r2SCAN run on NiAs-type chromium monoantimonide finished: bulk modulus = 77 GPa
r2SCAN+rVV10 run on RbAg2SbTe3 [Cm] finished: bulk modulus = 32 GPa
r2SCAN+U run on Li2AgFeO4 [I-4m2] finished: bulk modulus = 124 GPa
PBE run on ditantalum carbide [Pnnm] finished: bulk modulus = 262 GPa
r2SCAN run on YIr2In [Fm-3m] finished: bulk modulus = 166 GPa
PBE run on Nd3B2N4 [Immm] finished: bulk modulus = 147 GPa
r2SCAN+rVV10 run on silver bismuth ditelluride [P3m1] finished: bulk modulus = 49 GPa
r2SCAN+rVV10 run on CsKAu3As2 [P-3m1] finished: bulk modulus = 21 GPa
r2SCAN run on α-BIBO finished: bulk modulus = 52 GPa; vs measured: bulk modulus 38 GPa (high-pressure powder XRD)
r2SCAN run on Lu2Ni2Sn [Cmmm] finished: bulk modulus = 97 GPa
r2SCAN run on Y5Sn3 [P63/mcm] finished: bulk modulus = 66 GPa
r2SCAN+rVV10 run on UAsTe [P4/nmm] finished: bulk modulus = 74 GPa
r2SCAN run on RbNaLi4Sb2 [R-3m] finished: bulk modulus = 18 GPa
r2SCAN run on TiVN2 [R-3m], nonmagnetic calculation finished: bulk modulus = 316 GPa
r2SCAN run on LiCu3Be2 [C2221], no spin finished: bulk modulus = 108 GPa
r2SCAN run on HfRhAs [Pnma] finished: bulk modulus = 196 GPa
r2SCAN run on lithium chromite [I41/amd] finished: bulk modulus = 161 GPa; vs measured: LiCrO2 (R-3m): bulk modulus 161 GPa
r2SCAN run on CaRh2Ge2 [I4/mmm] finished: bulk modulus = 113 GPa
r2SCAN run on SrMgBi [I4/mmm], nonmagnetic calculation finished: bulk modulus = 37 GPa
r2SCAN run on Li4Zn2GeSi [P-6m2] finished: bulk modulus = 48 GPa
r2SCAN run on LiGd2Al [Fm-3m] finished: bulk modulus = 46 GPa
r2SCAN+rVV10 run on LiSrSb [P-6m2], nonmagnetic calculation finished: bulk modulus = 35 GPa
r2SCAN run on LiMgAlF6 [P-31c] finished: bulk modulus = 100 GPa
r2SCAN run on WOsGe [F-43m] finished: bulk modulus = 244 GPa
r2SCAN run on W2CoB2 [Immm], nonmagnetic calculation finished: bulk modulus = 359 GPa
r2SCAN run on YbBe2N2 [P-3m1] finished: bulk modulus = 178 GPa
r2SCAN run on Mg4Ir4BP [C2], nonmagnetic calculation finished: bulk modulus = 129 GPa
PBE run on Ni6Si2As [P-62m] finished: bulk modulus = 182 GPa
r2SCAN+rVV10 run on LiHgPO4 [P-421m] finished: bulk modulus = 91 GPa
r2SCAN run on EuRe2 [Fd-3m] finished: bulk modulus = 185 GPa
r2SCAN run on TiNiAl [Cmcm] finished: bulk modulus = 149 GPa
r2SCAN run on GdAuGe [P-6m2] finished: bulk modulus = 95 GPa